Nb2TiVS5O3 (Cm) by r²SCAN => mean distance from O to its 3 nearest neighbours 2.135 Å, mean distance from S to its 3 nearest neighbours 2.444 Å
(100) TaAlB surface (Cmcm), 4.9 Å thick film by HSE06 => calculated band gap 0.0 eV
TiNb4Ge3 (I4/mcm), (101) surface, 11.2 Å film by PBEsol => work function 4.1 eV
(100) BaZn2AsSb surface (P4/nmm), 9.7 Å thick film by LDA (remark: doubtful) => density of states within about 0.2 eV of the Fermi level 0.380 states/eV per atom
TaNb4VC3 (P3m1), neutral Ta-on-V antisite, 36-atom cell by r²SCAN => density of states within about 0.4 eV of the Fermi level 0.395 states/eV per atom
ScAl4N5 (Cm), Si substituting for N (site 4 of 5), 1 in 15 by r²SCAN => calculated widest gap near the Fermi level 0.872 eV, calculated gap between filled and empty levels 0.688 eV [experimental value: Al0.8Sc0.2N (alloy, P63mc): band gap = 5.0 eV (film, absorption edge from spectroscopic ellipsometry)]
(10-10) TiNbSi surface (P-62m), 11.7 Å thick film by r²SCAN => density of states within about 0.2 eV of the Fermi level 0.756 states/eV per atom
Au3Sn2Sb, thin film exposing the (110) face, thickness t ≈ 13 Å (ordered-cell indices) by PBEsol => work function 4.5 eV
AuTlBr4 (C2/m), Ga(Tl), with 12.5% gallium by MN12-SX => calculated widest gap near the Fermi level 1.777 eV, calculated gap between filled and empty levels 1.777 eV
ordered Y3Ta0.5Nb0.5O7 (C2/m), V(Y)× (site 3 of 3), 44-atom cell, chemical potentials of the pure elements by WC (remark: doubtful: it includes the strain energy of another functional's geometry) => formation energy 13.6 eV
Ca5Pd4Ag (P4/mmm), (110) surface, 7.4 Å film by HSE12s => calculated band gap 0.0 eV
Fe2Ni3Cu (P4/mmm) by EAM (force field) (remark: without LO-TO splitting) => highest zone-center phonon 300 cm-1